DFT results

Q: What does r²SCAN0 give for BiVO4 (C2/m) (on the lattice of InVO4)?
A: The calculated band-gap energy is 4.2 eV.

Task: estimate the r²SCAN+D3(BJ) result for TiSn₃S₃Se₅ (P3m1) (remark: doubtful).
Answer: electron effective mass m* 0.90 m₀

Task: estimate the PBEsol result for Cd₅Hg₂S₆Se (Imm2).
Answer: arithmetic mean of the Voigt and Reuss shear moduli 16.67 GPa, E_VRH 45.75 GPa, Poisson's ratio (Hill) 0.372, polycrystalline longitudinal elastic wave velocity v_l 3.766 km s⁻¹ and transverse elastic wave velocity in the polycrystal 1.699 km s⁻¹

Task: estimate the LDA result for Ba₂CdB₂O₆ (C2/m).
Answer: cell volume per atom 13 Å3/atom

Task: estimate the r2SCAN result for NaGaIn₂Br₆ (R3̄).
Answer: electron effective mass m* 0.87 m₀

Q: What does WC give for TaAl3 (Pm-3m)?
A: The electronic DOS in a window of about ±0.2 eV centered on the Fermi energy is 0.551 states/eV per atom and the average v_F is 5.685 10⁵ m/s.

Task: estimate the r2SCAN result for Mg3N2 (R-3c).
Answer: maximum zone-centre vibrational frequency of the computational cell 565.2 cm^-1

Q: What does PBEsol give for Au₆Pd (P4/mmm) (remark: without LO-TO splitting)?
A: The ω_max(Γ) is 175 cm^-1.

Task: estimate the PET-OMAD-S (machine-learned potential) result for Ga₅PAs₂Sb₂ (R3m).
Answer: arithmetic mean of the Voigt and Reuss shear moduli 32.98 GPa, E_VRH 82.94 GPa, elastic modulus C11 105.0 GPa, elastic modulus C12 34.28 GPa, elastic modulus C13 29.58 GPa and elastic modulus C33 116.1 GPa

Q: What does SevenNet-0 (machine-learned potential) give for MoAs (P-6m2) (-3% uniaxial strain along [0001])?
A: The E_strained − E_unstrained is 8.147 meV per atom and the uniaxial tensile stress (negative in compression) is -5.484 GPa.

Q: What does rVV10 give for SnWMoS6 (Cm)?
A: The E_f is -0.6 eV per atom.

Task: estimate the r2SCAN result for V₂CGe (P6₃/mmc) (at a pressure of 6 GPa).
Answer: phonon-limited in-plane resistivity ρ_ab at 300 K 25.30 μΩ-cm, ρ_ph(300 K) along c 24.81 μΩ-cm, electron-phonon coupling constant λ 0.436 and electronic mean free path at T = 300 K 5.217 nm
Experimentally, V2CGe (P63/mmc) at ambient pressure has a resistivity of 21 μΩ cm (295 K).

Q: What does r²SCAN+SOC give for Y₃Sb₂Te (P3̄m1)?
A: The electronic DOS in a window of about ±0.2 eV centered on the Fermi energy is 0.295 states/eV per atom.

Task: estimate the PBEsol result for LiPbAs (P4/nmm).
Answer: bulk modulus B 48 GPa

Task: estimate the LDA result for RbLiO (P4/nmm) (remark: doubtful: it relaxed to a cell whose proportions differ from the given one's by over 8%).
Answer: cell volume per atom 14 Å3/atom
When RbLiO (Pnma) is measured, the volume is 17.11 Å³/atom (diffraction).

Q: What does r2SCAN give for Ag₃In₂GaO₆ (C2/m)?
A: The cell volume per atom is 14 Å3/atom.